Simulation summary

Crystal	Space group	Case	Functional	Result	experiment
half-Heusler HfPtSn	-	-	rev-vdW-DF2	lattice parameter along the a axis 6.345 Å	a = 6.31 Å (diffraction)
rocksalt europium monoxide	-	-	optB88-vdW	polycrystalline shear modulus G 65.8 GPa; polycrystalline Young's modulus E 163 GPa; isotropic Poisson ratio ν 0.241; c11 220 GPa; c12 47.9 GPa; c13 47.9 GPa	C11 192 GPa (78 K), C12 42 GPa (ultrasonic velocity)
Cu12Sb4S13	I-43m	-	BLYP	c33 66.5 GPa; c44 13.9 GPa; c66 13.9 GPa	-
Ru (ruthenium)	-	-	r²SCAN0	bulk modulus B_0 388 GPa	bulk modulus 320.8 GPa (hcp)
grossite calcium dialuminate	-	-	r²SCANh	enthalpy of formation -3.34 eV/atom	formation enthalpy -3999 kJ/mol, or -3.454 eV/atom (grossite, 298 K)
FeB-type lanthanum monosilicide	Pnma, orthorhombic	-	revTPSS	cell volume per atom 25.2 Å^3/atom	volume 25.16 Å³/atom (diffraction)
CuP2	P21/c	-	PBE0	cell volume per atom 16.2 Å^3/atom	volume 16.14 Å³/atom (diffraction)
α-nickel(II) sulfide	-	-	optB86b-vdW	lattice parameter along the a axis 3.434 Å; cell length c 5.163 Å	a = 3.439, c = 5.348 Å (NiAs type, form stable above 485 C)
claudetite I (arsenic trioxide)	-	on the r2SCAN+rVV10 structure	DD-r²SCANH with spin-orbit coupling	calculated direct gap E_g^dir 6.30 eV	band gap 4.0 eV (monoclinic)
hexagonal lanthanum oxide	-	-	PBEsol	cell volume per atom 16.0 Å^3/atom	La2O3 (Ia-3): volume 18.62 Å³/atom (diffraction)
PbCuAsS3	Pmn21	-	r²SCAN+rVV10, corrected for spin-orbit coupling	enthalpy of formation -0.36 eV/atom	-
monoclinic SbTeI (antimony telluroiodide)	C2/m, monoclinic	-	PBE+D3	cell volume per atom 34.3 Å^3/atom	volume 34.63 Å³/atom (diffraction)